Simulation summary

## AlFeO3 (space group R-3c)
PBEsol results
remark: doubtful
volume: 8.8 Å³ per atom
measured: AlFeO3 (Pna21): volume 9.85 Å³/atom (298 K, diffraction)

## Hf$_2$WC$_2$N (space group Imm2, #44)
MS-PBEl results
remark: doubtful: it includes the strain energy of another functional's geometry
formation energy: -0.79 eV per atom

## Ni12AlAgCu2 (space group P-1), +3% biaxial strain in the (010) plane, other dimensions held
PBEsol results
net magnetic moment: 0.32 μB per atom

## Na2LiMnH6 (space group P-3m1)
PBEsol results
shear modulus (Hill average): 12.25 GPa
Young's modulus (Hill average): 30.08 GPa
elastic constant C11: 45.62 GPa
elastic constant C12: 10.51 GPa
elastic constant C13: -2.74 GPa
elastic constant C33: 64.74 GPa

## zirconium molybdate (space group P$\bar{3}$m1, #164), at 6 GPa
r2SCAN+rVV10 results
remark: doubtful
mean electron effective mass: 0.87 electron masses

## C$_2$H$_2$N$_6$O$_4$ (space group P2$_1$/c, #14), at 6 GPa
rVV10 results
remark: without LO-TO splitting
highest zone-center phonon frequency: 3136 cm⁻¹

## Ba2CaRu3O9 (space group R-3m)
SevenNet-l3i5 (machine-learned potential) results
lowest optical phonon at the zone centre (negative if imaginary): -186.5 cm⁻¹

## HgIn$_4$Sb$_4$Se (space group R3m, #160), +1.6% uniaxial strain parallel to [11$\bar{2}$0]
optB88-vdW results
remark: doubtful: the gap is so narrow that the bands may be crossed or inverted
theoretical smallest direct gap: 0.049 eV

## ordered GeS$_{0.2}$Te$_{0.8}$ (space group Imm2, #44)
r2SCAN results
formation energy: -0.03 eV per atom

## AgNaIn$_2$Se$_4$ (space group I$\bar{4}$2m, #121)
HSE06 results
mean electron effective mass: 0.15 electron masses

## Au$_4$MnS$_4$ (space group I$\bar{4}$2m, #121)
r2SCAN+rVV10 results
density of states within about 0.2 eV of the Fermi level: 0.487 states/eV per atom
spin polarisation near the Fermi level: 33.24 %
largest spin moment on one atom: 4.106 μB

## Ni7AlGe2 (space group I4/mmm), +1.5% biaxial strain in the (001) plane
PBEsol results
volume: 12.3 Å³ per atom

## InB3N4 (space group Cm)
r2SCAN results
volume: 10.3 Å³ per atom

## NbTa$_5$Mo$_6$ (space group Immm, #71), at 3 GPa
BEEF-vdW results
density of states within about 0.4 eV of the Fermi level: 0.740 states/eV per atom

## Ti$_3$Fe$_4$Ga (space group P4/mmm, #123), +4.5% biaxial strain parallel to (001), zero out-of-plane strain
PET-OMat-S (machine-learned potential) results
energy relative to the unstrained cell: 58.80 meV/atom
mean in-plane stress, positive in tension: 15.14 GPa

## HfTaZr$_2$Ge$_2$ (space group P4mm, #99)
r2SCAN results
volume: 18.9 Å³ per atom